formula, space group, case, method, remark, calculated band gap E_g [eV], experimental value
monoclinic Pd4Te3SeCl8, Cm, -, HSE06+D3(BJ), -, 1.38, -
trigonal ordered MgS0.5Se0.5, P3m1, -, r2SCAN meta-GGA, -, 3.54, -
YPd5Se, P4/mmm, -1.5% uniaxial strain along [001], HSE06 hybrid DFT, -, 0.00, -
rhombohedral MoCoY2O6, R-3, -, vdW-DF-cx, not the ground state, 0.00, -
L21 InPd2Zr, -, -, M06-SX, -, 0.00, "band gap = 0 eV (Heusler, a metal, no gap)"
tetragonal NbRb3O8, I-42m, -, DFT (PBEsol), -, 2.81, -
AsTe2, P-3m1, -, DFT (PBEsol), -, 0.00, -
cubic yttrium dodecaboride, Fm-3m, cell parameters taken from UB12, HSE06 hybrid DFT, -, 0.00, "unstrained YB12 (Fm-3m): band gap = 0 eV (a metal, no gap)"
orthorhombic Sc2MgO4, Cmce, -, AM05, -, 3.43, -
monoclinic RuTiO4, C2/m, -, r2SCAN meta-GGA, -, 0.00, -
AgCuZn4, C2/m, -3% biaxial strain in the (100) plane, r2SCAN meta-GGA, -, 0.00, -
monoclinic manganese molybdate, C2/c, cell parameters taken from CuMoO4, HSE06 hybrid DFT, -, 1.60, -
orthorhombic RuTa5, Cmmm, shear strain of +4.5% between the [010] and [100] directions, HSE06 hybrid DFT, -, 0.00, -
C2N4O4S3, C2/c, at 1.5 GPa, SCAN+rVV10, -, 1.75, -
monoclinic ordered RbTe0.75Se0.25, Pm, under biaxial strain of +3% in the (001) plane, DFT-LDA, -, 0.78, -
cubic ZnNi7, Fm-3m, -, PBEsol+DMFT, -, 0.00, -
hexagonal Pd2IrLa3Mg3, P-62m, -, HSE06 hybrid DFT, -, 0.00, -
Mo2Fe3Al, P4/mmm, -, PBEsol+DMFT, -, 0.00, -
cubic SnNiMn, F-43m, -, HSE06 hybrid DFT, -, 0.00, -
tetragonal AuCuK2C4, P4/mmm, -, DSH, -, 4.07, -
monoclinic GaCd2AgSe4, Cm, -, HSE06 hybrid DFT, -, 0.67, "GaCd2AgSe4 (Pmn21): band gap = 1.7 eV (293 K, optical absorption edge)"
cubic Hf4BP3, Pm-3m, at 4.5 GPa, r2SCAN meta-GGA, -, 0.00, -
RaO, Fm-3m, -, HSE06 hybrid DFT, -, 3.12, -
wurtzite zinc sulfide, P63mc, "(11-20) plane strained biaxially by +3%, remaining dimensions unchanged", AM05, -, 1.91, "unstrained ZnS (2H, P63mc): band gap = 3.91 eV (2 K, gap at Gamma)"